Calculated properties

According to DFT-PBEsol, the (010) facet of Nb$_{2}$WVO$_{8}$ (Cmm2) (10.2-Å-thick slab) (remark: not the ground state) has a DOS within ~0.2 eV of E$_{F}$ of 0.422 states/eV per atom, a spin polarization near the Fermi level of -14.50 % and a maximum local spin moment of 1.494 μB.
According to HSE06@PBE, the (001) facet of germanium-III (H-capped slab of thickness 8.8 Å) has an ionisation energy of 5.47 eV.
At the PBE+D3(BJ) level, neutral Te on the Mo site (TeMo) in ZrMoS$_{3}$Te (P3m1) (pure-element reservoirs, 24-atom supercell) shows a formation energy of 4.53 eV.
At the HSEsol level, a substitutional Sb impurity at the Se site (SbSe) (site 2 of 3) in In$_{3}$GaSe$_{3}$S (P3m1) (doped with 16.7% antimony, biaxially strained by -1.5% in the ordered crystal's own (0001) plane) shows a calculated gap between the highest occupied and lowest unoccupied levels of 0.000 eV.
According to PW91, the (11-20) surface of Mg2AsI (R3m) (4.5 Å film) has an electron affinity (EA) of 3.38 eV.
According to DFT (LDA), the (001) surface of pyrite FeS2 (Pa-3) (10.6 Å film) (remark: doubtful) has an average distance from each atom to its closest neighbor of 2.145 angstrom, a z$_{max}$ − z$_{min}$ of the slab's atomic positions of 9.095 angstrom and a minimum nearest-neighbour distance of 2.091 angstrom.
At the DFT-PBEsol level, the (100) facet of Sr$_{4}$BiSb (I4mm) (5.0-Å-thick slab) shows an electron affinity (EA) of 2.20 eV.
At the PBE+D2 level, a two-dimensional crystal of 1T-titanium(IV) selenide (P$\bar{3}$m1) (layer number N = 1) shows a DOS within ~0.2 eV of E$_{F}$ of 0.288 states/eV per atom.
According to DFT-PBEsol, the (001) facet of B1 scandium monoselenide (5.4-Å-thick slab) has an average distance from each atom to its closest neighbor of 2.684 angstrom, a z$_{max}$ − z$_{min}$ of the slab's atomic positions of 3.285 angstrom and a minimum nearest-neighbour distance of 2.684 angstrom.
At the DFT-PBEsol level, a substitutional Ga impurity at the Si site (GaSi) (site 5 of 5) in W$_{3}$GeSi$_{5}$ (Cm) (1 of 15 replaced) shows a substitution energy of 0.58 eV.
At the PW91 level, the (010) facet of FeNiB$_{2}$ (P2$_{1}$/m) (9.0-Å-thick slab) (remark: doubtful) shows a DOS within ~0.2 eV of E$_{F}$ of 0.451 states/eV per atom.
Experimentally, ZrS2 (P-3m1) has an ionisation energy of 6.9 eV (single crystal, (001) face, photoemission threshold). According to DFT-r2SCAN, the (001) surface of ZrS2 (P21/c) (12.4 Å film) has an ionisation energy of 5.64 eV.
At the PET-OMat-S (machine-learned potential) level, a neutral Mo monovacancy (VMo) (next to 4 Mo and 4 W) in WMo (C2/m) (24-atom supercell, Mo-rich conditions) shows a formation energy of 3.26 eV.
At the DFT (LDA) level, GeSb$_{2}$SeTe$_{3}$ (R3m) shows a bulk modulus of 43 GPa.
According to DFT-PBE, the (100) facet of CsTlP$_{2}$S$_{6}$ (Imm2) (14.2-Å-thick slab) (remark: doubtful: it includes the strain energy of another functional's geometry) has a γ$_{surf}$ of 0.09 J/m2.
At the DFT-r2SCAN level, a substitutional As impurity at the O site (AsO) in LaOH (P4/nmm) (1 of 8 replaced) (remark: doubtful) shows a net spin magnetisation per cell of 1 μB.